Computed values

DFT-r2SCAN gives neutral O in an interstitial position (Oᵢ) in Mg1 Ni1 Zn11 (space group P1̄) (26-atom supercell) a largest shift of a host atom of 0.263 Å. PET-OMat-S (machine-learned potential) gives Ca2RhPd3Ge4 (space group P-4m2) a formation energy of -0.69 eV per atom. DFT-PBEsol predicts that Ca1 La2 Zn1 (space group Immm) has a volume of 29.8 Å³ per atom. DFT-HSE06 predicts that Hf2 Mg1 Pd9 (space group P4/mmm) has a density of states within about 0.4 eV of the Fermi level of 0.277 states/eV per atom. DFT (LDA) gives Fe1 Rh3 Sc4 (space group I4/mmm) a density of states within about 0.4 eV of the Fermi level of 0.567 states/eV per atom. DFT (LDA) gives Mn2 Ni4 Zn3(110) (space group C2/m) (t_film = 9.9 Å) a density of states within about 0.2 eV of the Fermi level of 0.591 states/eV per atom, a spin polarisation near the Fermi level of -12.34 % and a largest spin moment on one atom of 3.874 μB. DFT-PBEsol gives Co5 Ni4 Ru1 (space group Pm) a formation energy of 0.04 eV per atom. DFT-PBEsol gives Mg2CdHgTeSe3 (space group P1) a formation energy of -0.72 eV per atom. DFT-PBEsol gives O4 Si1 Zn2 (space group I4̄2m) a hole mass (harmonic mean over directions) of 1.760 m_e, a shear modulus (Hill average) of 35.54 GPa, a Young's modulus (Hill average) of 96.11 GPa, an elastic constant C11 of 138.9 GPa and an elastic constant C12 of 87.86 GPa. DFT-r2SCAN gives Co1 Ge2 Ir1 Ti2 (space group Pmc2₁) a volume of 14.4 Å³ per atom. DFT-HSE06 predicts that F1 O3 Se1 Y1 (space group P2₁/c) has a lattice constant a of 6.584 Å, a lattice constant b of 6.960 Å, a lattice constant c of 7.223 Å, a density of 4.766 g/cm³, a mean distance to the nearest neighbour of 1.861 Å and a β of the conventional cell of 98.54 °. In the lab, F1 O3 Se1 Y1 (P21/c) shows a = 6.577, b = 6.897, c = 7.173 Å (on the paper's own axes). DFT-HSE06 predicts that Ba5 S2 Se2 Te1 (space group Cm) has an energy of mixing from Ba5Se4Te and Ba5S4Te in the I4/m structure of 3.281 meV/atom. AM05 gives the neutral Ag vacancy (VAg) (site 2 of 3) in Ag5 Al1 (space group Pmmn) (24-atom supercell) a density of states within about 0.4 eV of the Fermi level of 0.306 states/eV per atom. DFT-r2SCAN predicts that a (001)-oriented film of Al2 Ni1 Ti1 (approximately 12 Å thick, indexed in the ordered unit cell, with Cu on the outermost Al sites) has a work function of 4.42 eV. DFT-HSE06 gives Mn substituting for Cr in Cr2Ag2SbS6 (space group C2/m) (1 in 6) a computed widest gap near the Fermi level of 0.344 eV, a computed gap between filled and empty levels of 0.344 eV, a net spin moment of the cell of 16 μB and a largest spin moment on one atom of 3.904 μB. HSEsol predicts that vanadium substituting for Sn in CdI2-type SnSe₂ (x_V = 11.1%) (remark: doubtful: the moment doesn't fit the electron count, so bands are partly filled on this k-mesh) has a computed widest gap near the Fermi level of 0.690 eV, a computed gap between filled and empty levels of 0.000 eV, a net spin moment of the cell of 1.241 μB and a largest spin moment on one atom of 1.886 μB. Measurements on undoped SnSe2 (P-3m1) find a band gap of 1.23 eV (piezoreflectance and absorption). DFT-r2SCAN predicts that AgInSbS4 (space group Imma) has a density of states within about 0.4 eV of the Fermi level of 0.307 states/eV per atom. DFT-HSE06 gives Ga substituting for Cd (GaCd) (next to 2 Se and 2 Te) in Cd2 Mg1 Se1 Te2 (space group Imm2) (sublattice concentration 1/10) a computed widest gap near the Fermi level of 1.377 eV and a computed gap between filled and empty levels of 0.000 eV. GAM gives N4 Ta1 Ti4(100) (space group I4/m) (t_film = 6.6 Å) a density of states within about 0.2 eV of the Fermi level of 0.520 states/eV per atom. DFT-PBEsol predicts that Al2 Ca3 Ge4(110) (space group C2/m) (t_film = 7.7 Å) has a work function of 3.36 eV. HSE03 gives the (100) surface of NiSn4 (space group P4/nbm) (6.3 Å film) (remark: doubtful) a work function of 4.30 eV. rVV10 predicts that the neutral Nb self-interstitial (Nbᵢ) in Br3 Nb1 Se1 (space group P2/c) (40-atom supercell) has a net spin moment of the cell of 1 μB and a largest spin moment on one atom of 0.691 μB. DFT-r2SCAN predicts that Ag15In4Bi (space group P4/mmm) has a lattice constant a of 4.205 Å and a lattice constant c of 21.24 Å. DFT-r2SCAN predicts that the neutral Ga vacancy (VGa) (site 4 of 7) in As3 Ga7 In1 Sb5 (space group Pm) (32-atom supercell, referenced to the pure elements) has a formation energy of 2.19 eV. WC gives C1 Nb1 Ta1 (space group P3m1) (remark: doubtful: it includes the strain energy of another functional's geometry) a formation energy of -0.61 eV per atom. SOGGA11 gives S substituting for O (SO) (site 1 of 3) in Cd1 O3 Zn2 (space group Cc) (sublattice concentration 1/18) a computed widest gap near the Fermi level of 0.328 eV and a computed gap between filled and empty levels of 0.328 eV. SevenNet-l3i5 (machine-learned potential) gives Ni1 Pt1 Zr2 (space group Pmn2₁) a shear modulus (Hill average) of 24.34 GPa, a Young's modulus (Hill average) of 69.30 GPa, a highest zone-centre vibration of the computed cell of 209.5 cm⁻¹, a Poisson's ratio (Hill average) of 0.423, a longitudinal speed of sound in a polycrystal of 4.298 km/s and a transverse speed of sound in a polycrystal of 1.565 km/s. vdW-DF-cx gives Cs1 Ga1 H4 (space group Pnma) (remark: doubtful: it includes the strain energy of another functional's geometry) a formation energy of -0.33 eV per atom. HSE12s predicts that Cr2 Hf1 Ir2 Ti3 (space group I4mm) has a volume of 14.7 Å³ per atom. PET-OMat-S (machine-learned potential) predicts that Ru4AuAl5 (space group P4/mmm) (remark: without LO-TO splitting) has a highest zone-center phonon of 359 cm⁻¹. PET-OMat-S+D3(BJ) (machine-learned potential) predicts that Ti4Au4AlTl3 (space group P-43m) has a formation energy of -0.11 eV per atom. PBEsol+DMFT gives LiVSi₂O₆ clinopyroxene (space group C2/c) a largest lasting moment of a d shell in the paramagnet of 1.966 μB and a largest instantaneous moment of a d shell of 2.146 μB.